Simulation summary

| crystal | symmetry | case | method | computed band gap [eV] | measured |
|---|---|---|---|---|---|
| Lu2Si2O7 | C2/m | (110) surface, 15.8 Å film | r²SCAN | 4.8 | bulk Lu2Si2O7 (C2/m): optical gap 7.15 eV (10 K, exciton peak in synchrotron VUV luminescence excitation) |